| formula | symmetry | system | functional | remark | result | observed |
|---|---|---|---|---|---|---|
| CsInSe$_2$ | #119 | - | PBEsol | - | hole effective mass (harmonic mean over directions) 0.993 m₀; Voigt–Reuss–Hill shear modulus 16.25 GPa; Hill-averaged Young's modulus 41.20 GPa; elastic tensor component C$_{11}$ 63.71 GPa; elastic tensor component C$_{12}$ 8.66 GPa | - |
| Ta$_3$V$_3$Se$_4$ | #38 | - | rVV10 | - | volume per atom 18.7 Å³/atom | - |
| HfTaSi$_2$C$_4$ | #156 | - | vdW-DF-cx | - | volume per atom 12.6 Å³/atom | - |
| K$_2$NaN$_9$ | #12 | - | r2SCAN | - | hole effective mass (harmonic mean over directions) 2.462 m₀; highest Gamma-point phonon wavenumber of the calculated cell 2158 cm^-1; formation energy referenced to the R$\bar{3}$m phases of KN$_3$ and NaN$_3$ 5.524 meV/atom | - |
| Mg$_4$CuGa | #97 | - | PBEsol | - | compression modulus 55 GPa | - |
| Ba$_2$LuVO$_6$ | #225 | - | MGGAC | - | average electron effective mass 1.01 m₀ | - |
| CdAs$_2$ | #98 | -3% equibiaxial strain in (001) | PBEsol | - | E$_{strain}$ 8.912 meV/atom; mean biaxial stress (tension positive) -1.807 GPa | - |
| Ag$_3$BiSe$_4$ | #215 | - | OFR2 | - | volume per atom 27.5 Å³/atom | - |
| Zn$_3$STe$_2$ | #21 | - | MACE-MPA-0 (machine-learned potential) | - | formation enthalpy -0.39 eV atom⁻¹ | - |
| KGaTe$_2$ | #140 | - | HSE06 | - | volume per atom 32.9 Å³/atom | - |
| CsRb$_3$AuICl$_2$ | #6 | - | PBEsol+D3(BJ) | - | volume per atom 38.6 Å³/atom | - |
| ordered ScIn$_{0.5}$Ga$_{0.5}$S$_3$ | #6 | - | r²SCAN+D3(BJ) | doubtful | average electron effective mass 0.70 m₀ | - |
| Ti2CuPdAl2 | C2/m | on the lattice of Zr2CuPdAl2 | HISS | - | density of states within about 0.2 eV of the Fermi energy 0.384 states/eV per atom; spin polarization around the Fermi energy 8.95 %; highest spin moment of any atom 1.575 μB | - |
| ordered In$_{0.6}$Ga$_{0.4}$P$_{0.8}$As$_{0.2}$ | #44 | under biaxial strain of -1.5% in the (001) plane, other dimensions fixed | DD-r²SCANH | - | theoretical direct gap E$_g$,dir 1.614 eV | - |
| ordered Cd$_{0.25}$Zn$_{0.75}$S$_{0.5}$Te$_{0.5}$ | #6 | - | r2SCAN | without LO-TO splitting | top zone-centre optical mode 295 cm^-1 | - |
| ordered Zn$_{0.4}$Cd$_{0.6}$S$_{0.2}$Se$_{0.8}$ | #44 | -0.75% equibiaxial strain in (001) | r2SCAN | - | volume per atom 25.4 Å³/atom | - |
| ordered LiBa$_{0.5}$Ca$_{0.5}$As | #164 | - | PBE0 | without LO-TO splitting | top zone-centre optical mode 391 cm^-1 | - |
| YAl$_3$C$_3$ | #194 | - | r2SCAN | - | lowest q = 0 optical phonon frequency ν$_{opt}$ (minus sign if imaginary) 27.58 cm^-1 | - |
| BiSAt | P21/m | +3% uniaxial strain along [100] | PET-MAD-S 1.6+D3(BJ) (machine-learned potential) | - | volume per atom 35.8 Å³/atom | - |
| Ti3RuCd2 | P4/mmm | - | r2SCAN | - | lowest q = 0 optical phonon frequency ν$_{opt}$ (minus sign if imaginary) 76.95 cm^-1 | - |
| RbCdInBr$_6$ | #149 | - | HSE06 | - | theoretical E$_g$ 3.87 eV | - |
| cubic Laves phase NaPt$_2$ | - | - | r2SCAN | - | EPC constant λ 0.284; electron mean free path λ (300 K) 13.06 nm | - |
| In$_2$Te | #12 | - | PET-OMat-S (machine-learned potential) | doubtful; without LO-TO splitting | top zone-centre optical mode 100 cm^-1 | - |
| MgS | #136 | - | PBEsol | - | volume per atom 23.5 Å³/atom | MgS (Fm-3m): volume = 17.61 Å³/atom (diffraction) |
| CuGaAl | #216 | - | vdW-DF3-opt2 | - | lowest q = 0 optical phonon frequency ν$_{opt}$ (minus sign if imaginary) 185.4 cm^-1 | - |
| HgScAu2Si2 | P-6m2 | - | HLE17 | - | theoretical E$_g$ 0.00 eV | - |
| CoPtSi$_4$ | #123 | - | SevenNet-0 (machine-learned potential) | - | formation enthalpy -0.45 eV atom⁻¹ | - |
| RbCsO | F-43m | - | vdW-DF-cx | - | average electron effective mass 0.36 m₀ | - |
| TaW$_2$Ti$_2$ | #139 | cell parameters taken from TaW$_2$Mo$_2$ | HSE06 | - | density of states within about 0.2 eV of the Fermi energy 1.053 states/eV per atom | - |
| MnGa$_2$ | #123 | - | PBEsol+DMFT | - | largest long-lived d-shell local moment in the paramagnetic state 1.500 μB; max. d-shell μ$_{inst}$ 2.403 μB; quasiparticle mass enhancement 3.396 | - |
| ScSi$_2$ | #141 | - | r2SCAN | - | volume per atom 17.3 Å³/atom | ScSi2 (P6/mmm): volume = 14.97 Å³/atom (diffraction) |
| ordered ZnS$_{0.4}$Se$_{0.2}$Te$_{0.4}$ | #119 | - | PBEsol | doubtful | ε(0) 10.8 | - |